[PET-OMat-S (machine-learned potential)] W4Ni3 [P6/mmm]: lowest optical phonon frequency at Γ (imaginary shown as negative) = 37.85 1/cm
[DFT (LDA)] CdPb2SSe2 [Imm2]: computed E_gap = 0.2 eV
[DFT-HSE06] PbAg2SrCl6 [R-3]: lowest optical phonon frequency at Γ (imaginary shown as negative) = 15.29 1/cm
[r²SCAN+D3(BJ)] Nb2PdS4Se2 [C2/m], uniaxial strain ∥ [010]: +1%, transverse dimensions constant: average nearest-neighbor distance = 2.427 Å, distance from niobium to the closest atom in its first coordination shell = 2.482 Å, longest Nb–neighbour distance in the first coordination sphere = 2.628 Å
[optB88-vdW] ZrGeO4 [I4_1/amd], biaxially strained by -1% in the (001) plane: mean atomic volume = 12 A^3/atom [experiment: unstrained ZrGeO4 (I41/a): volume 10.41 Å³/atom (diffraction)]
[DFT-PBEsol] Al2SrTe4 [I422]: mean atomic volume = 32 A^3/atom
[PET-OMAD-S (machine-learned potential)] VNb3Ta2 [R-3m]: E_form = 0.1 eV per atom
[DFT-r2SCAN] RbAuSe [Cmcm], on the lattice of CsAuSe: hole effective mass (harmonic mean over directions) = 0.928 mₑ
[DFT-PBEsol] ZrNiF6 [R-3]: mean atomic volume = 16 A^3/atom
[PET-MAD-S 1.6 (machine-learned potential)] LaRbSTe [R3m]: lowest optical phonon frequency at Γ (imaginary shown as negative) = 66.97 1/cm, directionally averaged lattice thermal conductivity κL at 300 K = 2.109 W m-1 K-1, lattice thermal conductivity perpendicular to the c axis at 300 K = 2.527 W m-1 K-1, lattice thermal conductivity in the c direction at 300 K = 1.274 W m-1 K-1, lattice thermal conductivity (κxx + κyy + κzz)/3 at 300 K with one isotope per element = 2.131 W m-1 K-1
[DFT-PBEsol] InPO4 [F-43m]: modulus of rigidity (Hill average) = 11.42 GPa, Hill-averaged Young's modulus = 32.96 GPa, second-order elastic constant C11 = 103.5 GPa, second-order elastic constant C12 = 92.72 GPa, second-order elastic constant C44 = 18.78 GPa
[DFT-r2SCAN] BaCaCdAs2 [Cmc21]: electron band mass = 0.34 mₑ